First-principles data

Compound & Symmetry & System & Functional & Remark & Result & measured \\
\hline
ordered Mg$_{0.5}$Zn$_{0.5}$SiO$_{3}$ & No. 146 & - & revPBE+D3 & - & formation energy -2.4 eV per atom & - \\
CaCuP & P63/mmc & neutral P vacancy, 24-atom cell & r2SCAN+rVV10 & - & density of states within about 0.4 eV of the Fermi level 0.292 states/eV per atom & - \\
ordered Ba$_{0.75}$Ca$_{0.25}$TiO$_{3}$ & No. 229 & - & DFT-r2SCAN & doubtful: the cell and its end members may not have kept one structure & energy of mixing from BaTiO3 and CaTiO3 in the Pm-3m structure 8.952 meV/atom & - \\
InGaSSe & R3m & sheet, 3 layers & SevenNet-0+D3(BJ) (machine-learned potential) & - & cleavage energy 0.3 J/m² & - \\
CoNiSi$_{2}$ & No. 31 & - & PET-OMAD-S (machine-learned potential) & - & volume 12 Å³ per atom & - \\
B$_{4}$P$_{3}$N & No. 215 & - & PET-OMAD-S (machine-learned potential) & - & volume 10 Å³ per atom & - \\
TiSnSe$_{2}$Te$_{2}$ & No. 6 & neutral Sn-on-Ti antisite, 24-atom cell & rev-vdW-DF2 & - & density of states within about 0.4 eV of the Fermi level 0.505 states/eV per atom & - \\
Hg$_{2}$PI & No. 160 & sheet, 1 layer & DFT (LDA) & - & density of states within about 0.2 eV of the Fermi level 0.054 states/eV per atom & - \\
Mo2Ta2S7Se & P3m1 & - & PBE+D3(BJ) & - & density of states within about 0.4 eV of the Fermi level 0.335 states/eV per atom & - \\
ZnSiP$_{2}$ & No. 160 & - & DFT-PBE & doubtful: it includes the strain energy of another functional's geometry & formation energy -0.2 eV per atom & ZnSiP2 (I-42d): formation enthalpy = -123.9 kJ/mol \\
WSBr & No. 216 & (001) surface plane, 10.1 Å film & DFT-PBE & - & electron affinity 3.9 eV & - \\
PtTe & No. 166 & - & DFT-PBEsol & - & formation energy -0.3 eV per atom & - \\
SnSiGe2O8 & Immm & - & HSE06+D3(BJ)-ATM & doubtful: it includes the strain energy of another functional's geometry & energy of mixing from SnGeO4 and SiGeO4 in the Cmmm structure 40.38 meV/atom & - \\
Hf2TiVO8 & P1 & neutral Hf vacancy (site 1 of 2), 36-atom cell & PBE+U & - & net spin moment of the cell 1 μB; largest spin moment on one atom 0.830 μB & - \\
MnFePtCo & No. 99 & (110) surface plane, 8.0 Å film & optB86b-vdW & - & density of states within about 0.2 eV of the Fermi level 0.896 states/eV per atom; spin polarisation near the Fermi level -37.95 %; largest spin moment on one atom 3.783 μB & - \\
diamond cubic Si & - & - & DFT-HSE06 & - & computed band gap 1.3 eV & band gap = 1.1 eV (diamond cubic) \\
Bi$_{2}$Te$_{2}$Se & No. 160 & sheet, 2 layers & RPBE+D3 & doubtful & ionization potential 4.8 eV & - \\
Pt$_{3}$CoSi$_{4}$ & No. 8 & - & PET-OMat-S (machine-learned potential) & - & elastic Debye temperature 362.7 K & - \\
rock-salt ZrN & Fm-3m & (001) surface, 4.6 Å film & DFT-PBE & - & surface energy 1.4 J/m² & - \\
Li4Cd2SiGeO8 & C2 & - & DFT-PBE & doubtful & hole mass (harmonic mean over directions) 2.945 m_e & - \\
In$_{2}$AlPAs$_{2}$ & No. 44 & - & BLYP & - & mean electron effective mass 0.04 electron masses & - \\
bcc Fe & No. 229 & (111) surface plane, 7.2 Å film & EAM (force field) & - & surface energy 2.6 J/m² & Fe (Im-3m): mean surface energy = 2.1 J/m² (generally measured just below the melting point) \\
Ti$_{2}$TaVO$_{8}$ & No. 1 & - & DFT-PBE & - & density 5.733 g/cm³; mean distance to the nearest neighbour 1.922 Å; lattice constant a 4.680 Å; lattice constant b 5.564 Å; lattice constant c 5.574 Å; mean distance from V to its 6 nearest neighbours 2.004 Å & - \\
TaMoN$_{2}$ & No. 164 & (10$\bar{1}$0) surface plane, 10.0 Å film & rev-vdW-DF2 & - & density of states within about 0.2 eV of the Fermi level 0.415 states/eV per atom & - \\